We ran DFT (PBE) on Ni3S2 [R32] (remark: without LO-TO splitting) and found that its top zone-centre optical mode is 342 cm⁻¹. In the lab, it shows a highest zone-centre phonon of 351 cm⁻¹ (Raman).
We ran PET-OMAD-S (machine-learned potential) on Cd2TeSe [P4mm] (remark: doubtful: it includes the strain energy of another functional's geometry) and found that its formation energy is -0.32 eV per atom.
We ran DFT (LDA) on YGaAl2N4 [C2/m] (on the lattice of YScAl2N4) and found that its harmonic average of the effective mass of holes over crystal directions is 0.421 mₑ.
We ran DFT (PBEsol) on tetragonal NiCoO$_{2}$ [P4/mmm] (remark: not the ground state) and found that its formation energy is -0.51 eV per atom.
We ran DFT (LDA) on ZnGaPS [R3m] (-1.5% biaxial strain in the (0001) plane) and found that its theoretical VBM–CBM gap is 1.56 eV.
We ran DFT (LDA) on trigonal NbMoN$_{2}$ [P3m1] and found that its calculated density is 7.414 g/cm3, its mean nearest-neighbour (NN) spacing is 1.948 Å, its lattice parameter a is 3.079 Å, its lattice parameter c is 5.917 Å and its Mo-site bond length averaged over the 4 nearest neighbours is 2.006 Å.
When orthorhombic InGa$_{2}$YN$_{4}$ [Pmm2] is calculated with DFT (PBE), the cell volume per atom is 11.9 Å3/atom.
When tetragonal In$_{4}$CsSe$_{3}$ [P4/mmm] is calculated with DFT (LDA), the formation energy is -0.30 eV per atom.
We ran DFT (PBE) on monoclinic VTa$_{2}$MoO$_{8}$ [Cm] (-1% biaxial strain in the (001) plane) and found that its maximum local spin moment is 1.530 Bohr magnetons, its strain energy per atom is 1.872 meV per atom and its avg. in-plane stress (+ = tension) is -2.509 GPa.
When orthorhombic Sn$_{2}$CSi [Pmm2] is calculated with DFT (PBE) (remark: doubtful: it relaxed to a cell whose proportions differ from the given one's by over 8%), the formation energy is 0.47 eV per atom.
We ran DFT (r2SCAN) on trigonal TaZr$_{5}$C$_{4}$ [P3m1] and found that its DOS near E$_{F}$ (about ±0.2 eV) is 0.500 states/eV per atom.
We ran rev-vdW-DF2 on trigonal SnSr$_{3}$I$_{8}$ [P3m1] and found that its cell volume per atom is 44.0 Å3/atom.
We ran DFT (LDA) on molybdenum and found that its elastic tensor component C$_{44}$ is 106.4 GPa. In the lab, it shows a C44 of 109 GPa (single crystal, 293 K).
When tetragonal SnCdCa$_{2}$F$_{8}$ [P4mm] (on the lattice of Ca2PbSnF8) is calculated with HSE06@PBE, the theoretical VBM–CBM gap is 3.50 eV.
We ran PET-MAD-S 1.6 (machine-learned potential) on Hg4SSeTe2 [Pmm2] and found that its cell volume per atom is 25.6 Å3/atom.
When orthorhombic Zn$_{2}$SeTe [Pmn2$_{1}$] (Pm order with 50% unlike pairs) is calculated with DFT (r2SCAN) (remark: doubtful: it includes the strain energy of another functional's geometry), the energy relative to the P3m1 ordering is -6.522 meV per atom.
We ran DFT (PBE) on rhombohedral CuSbOS [R3m] (at 4 GPa) and found that its theoretical direct band gap is 1.539 eV.
When monoclinic Ru$_{2}$TiHfO$_{8}$ [P2/m] is calculated with DFT (r2SCAN), the shortest bond length from Ti to its first coordination sphere is 1.984 Å and the distance from titanium to the furthest atom in its first coordination sphere is 1.989 Å.
When rhombohedral strontium titanium oxide [R3m] (on the lattice of BaTiO3) is calculated with PET-OMAD-S (machine-learned potential), the elastic tensor component C$_{11}$ is 197.8 GPa, the elastic tensor component C$_{12}$ is 50.43 GPa, the elastic tensor component C$_{13}$ is 18.93 GPa, the elastic tensor component C$_{33}$ is 150.1 GPa and the elastic tensor component C$_{44}$ is 2.11 GPa.
We ran MACE-MPA-0 (machine-learned potential) on trigonal Zr$_{2}$HfSi$_{3}$C$_{6}$ [P31m] and found that its G$_{Hill}$ is 39.78 GPa, its polycrystalline Young's modulus (Hill) is 110.3 GPa, its elastic tensor component C$_{11}$ is 233.0 GPa, its elastic tensor component C$_{12}$ is 131.7 GPa, its elastic tensor component C$_{13}$ is 122.3 GPa and its elastic tensor component C$_{33}$ is 236.3 GPa.
When a sheet of CdBrI (+1.6% biaxial strain in its plane) is calculated with DFT (PBE) (remark: without LO-TO splitting), the top zone-centre optical mode is 147 cm⁻¹.
We ran DFT (PBE) on B20 CoSi [P213] and found that its G$_{Hill}$ is 117.0 GPa, its polycrystalline Young's modulus (Hill) is 298.2 GPa, its elastic tensor component C$_{11}$ is 368.0 GPa, its elastic tensor component C$_{44}$ is 121.0 GPa, its transverse acoustic velocity v$_{T}$ in polycrystalline form is 4.195 km s⁻¹ and its elastic-constant Debye temperature T$_{D}$ is 627.8 K. When it is measured, the C11 is 345.3 GPa (single crystal, 300 K), the C44 is 115.9 GPa (single crystal, 300 K) and the Debye temperature is 625 K (B20, from elastic constants).
When orthorhombic NbTi$_{2}$CN$_{2}$ [Immm] is calculated with DFT (PBEsol), the lattice parameter a is 3.029 Å, the length of lattice vector b is 4.295 Å, the lattice parameter c is 9.138 Å, the calculated density is 6.388 g/cm3 and the mean nearest-neighbour (NN) spacing is 2.131 Å.
When rock-salt niobium(IV) carbide [Fm$\bar{3}$m] is calculated with AM05, the DOS near E$_{F}$ (about ±0.2 eV) is 0.357 states/eV per atom, the average v$_{F}$ is 8.275 10⁵ m/s, the G$_{Hill}$ is 219.8 GPa, the polycrystalline Young's modulus (Hill) is 538.4 GPa, the elastic tensor component C$_{11}$ is 731.0 GPa and the elastic tensor component C$_{12}$ is 124.0 GPa. Experimentally, it has a shear modulus of 198 GPa (room-temperature experiment of Brown et al. 1966), a Young's modulus of 580 GPa, a C11 of 620 GPa (rock salt, single crystal) and a C12 of 200 GPa (rock salt, single crystal).
We ran DFT (PBEsol) on orthorhombic Cd$_{4}$IrSr [Pmma] (+3% biaxial strain in the (001) plane) and found that its lattice parameter a is 8.789 Å, its length of lattice vector b is 4.451 Å, its lattice parameter c is 7.260 Å, its calculated density is 8.531 g/cm3, its mean nearest-neighbour (NN) spacing is 2.793 Å and its shortest bond length from Cd to its first coordination sphere is 2.644 Å.
When MgZn5O6 [P3m1] is calculated with DFT (LDA), the theoretical VBM–CBM gap is 0.98 eV.
When orthorhombic Si$_{3}$GeO$_{8}$ [Pmmm] (+0.5% uniaxial strain along [100]) is calculated with PET-OMat-S (machine-learned potential), the cell volume per atom is 8.5 Å3/atom.
We ran DFT (LDA) on cubic trivanadium silicide (-0.5% biaxial strain in the (111) plane) and found that its DOS near E$_{F}$ (about ±0.2 eV) is 1.543 states/eV per atom.
We ran DFT (PBE) on tetragonal CrZr$_{2}$B$_{2}$ [P4/mbm] (on the lattice of Nb2CrB2) and found that its net magnetization is 0.07 μB/atom.
When Mg3Pb3Zn2S8 [C2/m] is calculated with DFT (r2SCAN), the calculated density is 5.360 g/cm3, the mean nearest-neighbour (NN) spacing is 2.590 Å, the lattice parameter a is 25.16 Å, the length of lattice vector b is 3.784 Å, the lattice parameter c is 7.082 Å and the lattice angle β of the conventional cell is 96.15 deg.
We ran r2SCAN0 on tetragonal yttrium orthotantalate [P$\bar{4}$m2] (at 3 GPa) and found that its theoretical VBM–CBM gap is 4.96 eV. Experimentally, YTaO4 (phase not stated) at ambient pressure has an optical gap of 5.1 eV (absorbance spectrum).
When tetragonal hafnium zirconate [P4/mmm] (at 4 GPa) is calculated with mBJ, the theoretical VBM–CBM gap is 4.65 eV.